DFT-r2SCAN run on Sr₃Sb₄ (space group Fdd2) finished: ρ = 5.039 g/cm3, average nearest-neighbor distance ⟨d_NN⟩ = 3.096 angstrom, lattice parameter a = 16.12 angstrom, cell parameter along the b axis = 19.14 angstrom, c-axis length = 6.407 angstrom, avg. 1NN shell distance (Sb site) = 2.891 angstrom
DFT-PBE run on ZrMoN₂ (space group P6̄m2), (0001) in-plane biaxial strain of -0.5% finished: average DOS within approximately ±0.2 eV of the Fermi level = 0.395 states/eV per atom, average v_F = 4.436 10⁵ m/s, strain energy = 0.897 meV atom⁻¹, mean biaxial stress (tension positive) = -2.624 GPa
DFT (LDA) run on Ba₂ZrTiO₆ (space group Fm3̄m), 10 GPa finished: calculated minimum direct band gap = 2.363 eV
DFT (LDA) run on grattarolaite (Fe₃PO₇) (remark: not the ground state) finished: largest atomic spin magnetic moment = 4.160 Bohr magnetons; vs experiment: ordered moment 4.3 μB (rhombohedral, non-centrosymmetric, powder, for Fe)